Crystal; Symmetry; Case; Functional; Remark; Result; observed
MgZn2O3; P3m1, no. 156; copper on the magnesium site (CuMg) (site 1 of 2), 1 out of 6; B3LYP; doubtful; theoretical widest gap near the Fermi level 2.824 eV; MgZn2O3 (alloy, P63mc): band gap 3.99 eV (film, optical transmission)
ordered In0.5Ga0.5Se; P-3m1, no. 164; -; PBE+D3(BJ); -; "lattice constant a 3.892 Å; lattice constant c 16.51 Å"; -
ordered GaTe0.5Se0.5; P-3m1, no. 164; -; PET-OMAD-S+D3(BJ) (machine-learned potential); -; bulk modulus 36 GPa; -
matlockite-type SrFBr (100); -; 4.2 Å thin film; PBEsol; -; electron affinity 2.25 eV; -